First-principles data

Crystal, Symmetry, Theory, Atomic volume [Å³/atom], experiment
TiSi2, P21/m, r2SCAN meta-GGA, 14.2, TiSi2 (Fddd): volume 14.14 Å³/atom (diffraction)